CsCr<sub>5</sub>S<sub>8</sub> [C2/m, no. 12] was studied in r²SCANh (remark: not the ground state), where its computed maximum gap around the Fermi energy equals 1.674 eV, its computed energy of the lowest unoccupied state relative to the highest occupied state equals 1.674 eV and its maximum local spin moment equals 2.973 Bohr magnetons.
Within DFT (r2SCAN), a neutral aluminum antisite on the calcium site in Ca<sub>2</sub>PdAl<sub>3</sub> [R-3m, no. 166] (24-atom host supercell, chemical potentials taken from the elemental phases) is found to have a defect formation energy of 1.48 eV.
Nickel replacing germanium (6-fold site) in orthorhombic CaGe<sub>2</sub>O<sub>5</sub> (1 of 8 replaced) was studied in DFT (PBEsol), where its computed energy of the lowest unoccupied state relative to the highest occupied state equals 1.170 eV.
a (110)-oriented CoPdNi<sub>2</sub> surface [P4/mmm, no. 123] (film 9.1 angstroms in thickness) was studied in DFT (r2SCAN), where its E<sub>surf</sub> equals 2.08 J/m^2.
Within MVS, copper replacing cobalt (site 2 of 2) in Co<sub>3</sub>Se<sub>4</sub>O<sub>10</sub>Cl<sub>2</sub> [C2/m, no. 12] (1 of 6 replaced) is found to have a net spin magnetisation per cell of 16 Bohr magnetons and a maximum local spin moment of 2.772 Bohr magnetons.
Within DFT (PBEsol), a neutral nickel vacancy defect (12-fold site) in Ni<sub>5</sub>InP [P4/mmm, no. 123] (28-atom host supercell, chemical potentials taken from the elemental phases) is found to have a defect formation energy of 0.69 eV.
Sc<sub>6</sub>Sb<sub>2</sub>P [P-62m, no. 189] was studied in DFT (PBEsol), where its DOS within ~0.4 eV of E<sub>F</sub> equals 1.208 states/eV per atom.
Within DFT (PBEsol), a (10-10)-oriented CoPd surface [P-3m1, no. 164] (film 9.1 angstroms in thickness) is found to have a net spin moment of 1.05 μB/atom.
Pu4SO3F4 [I-42m] was studied in DFT (PBEsol), where its heat of formation equals -3.11 eV/atom.
Y<sub>3</sub>ScO<sub>6</sub> [R-3, no. 148] was studied in OFR2, where its strong-absorption onset (α = 10 μm⁻¹) equals 5.115 eV, its reflectance at 589 nm equals 12.66 %, its n(589 nm) equals 2.104, its k (589 nm) equals 0.000, its n(193 nm) equals 2.615 and its k (193 nm) equals 1.133.
Bi substituting for Si in orthorhombic BeSiN2 [Pna21] (1 in 16) was studied in DFT (r2SCAN), where its net spin magnetisation per cell equals 1 Bohr magnetons and its maximum local spin moment equals 0.194 Bohr magnetons.
Within hybrid DFT (HSE06), a neutral La vacancy in La2AuZnSi2 [P-6m2] (24-atom cell) is found to have a DOS within ~0.4 eV of E<sub>F</sub> of 0.366 states/eV per atom.
In substituting for Ti in TiCoSi [P-62m] (1 in 9) was studied in DFT (r2SCAN) (remark: doubtful: the average over energy may be far from the value at the Fermi level itself, and can even change the other way), where its DOS within ~0.4 eV of E<sub>F</sub> equals 0.645 states/eV per atom.
a (100)-oriented B19 MoRh surface (film 11.0 angstroms in thickness) was studied in DFT (r2SCAN), where its DOS within ~0.2 eV of E<sub>F</sub> equals 0.860 states/eV per atom.
Within evGW0@PBEsol, Cs<sub>2</sub>Ag<sub>2</sub>TiS<sub>4</sub> [P4<sub>2</sub>/mcm, no. 132] is found to have a computed maximum gap around the Fermi energy of 3.258 eV and a computed energy of the lowest unoccupied state relative to the highest occupied state of 3.258 eV. In the lab, it shows a band gap of 2.44 eV (optical absorption).
a (110)-oriented CaLaS<sub>2</sub> surface [P4/mmm, no. 123] (film 14.3 angstroms in thickness) was studied in optB88-vdW, where its DOS within ~0.2 eV of E<sub>F</sub> equals 0.335 states/eV per atom.
Germanium replacing cobalt (next to 3 B) in Cr23C6-type Co<sub>23</sub>B<sub>6</sub> (1 of 23 replaced) was studied in PET-OMat-S (machine-learned potential), where its energy of substitution equals 1.00 eV.
Within EAM (force field), Cu<sub>7</sub>Ag [P-6m2, no. 187] is found to have a bulk modulus K of 136 GPa.
Within DFT (r2SCAN), a (11-20)-oriented Na<sub>2</sub>Nb<sub>2</sub>Se<sub>3</sub>S surface [P3m1, no. 156] (film 8.7 angstroms in thickness) is found to have a nearest-neighbor distance averaged over all atoms of 2.578 angstrom, a geometric slab thickness excluding atomic radii of 8.974 angstrom and a separation of the closest pair of atoms of 2.351 angstrom.
Al<sub>6</sub>N<sub>4</sub>AsP [Cm, no. 8] was studied in TM, where its heat of formation equals -0.98 eV/atom.
LaAuN [P4/nmm, no. 129] was studied in AM05, where its DOS within ~0.4 eV of E<sub>F</sub> equals 0.335 states/eV per atom.
The (010) surface of ScNbO4 [C2/c] (10.5 Å film) was studied in DFT (PBEsol) (remark: doubtful: the cells may differ in a second way, such as a distortion that only some of them made, so their differences needn't come from the stated change), where its E<sub>surf</sub> equals 1.04 J/m^2.
Within DFT (PBEsol), a film with its surfaces parallel to the (10-10) planes of VMoSi (≈12-Å-thick layer with the outermost V substituted by Zr, indices in the ordered crystal's lattice basis) is found to have a nearest-neighbor distance averaged over all atoms of 2.463 angstrom, a z<sub>max</sub> − z<sub>min</sub> of the atomic positions of 9.938 angstrom and a substituent–host nearest-neighbor distance in the film of 2.594 angstrom.
Within vdW-DF2, tungsten replacing chromium in Ba<sub>3</sub>Cr<sub>2</sub>O<sub>8</sub> [R-3m, no. 166] (1 of 4 replaced) is found to have a DOS within ~0.4 eV of E<sub>F</sub> of 0.300 states/eV per atom, a spin polarisation of the electronic states near the Fermi level of 99.74 %, a net spin magnetisation per cell of 4 Bohr magnetons and a maximum local spin moment of 1.204 Bohr magnetons.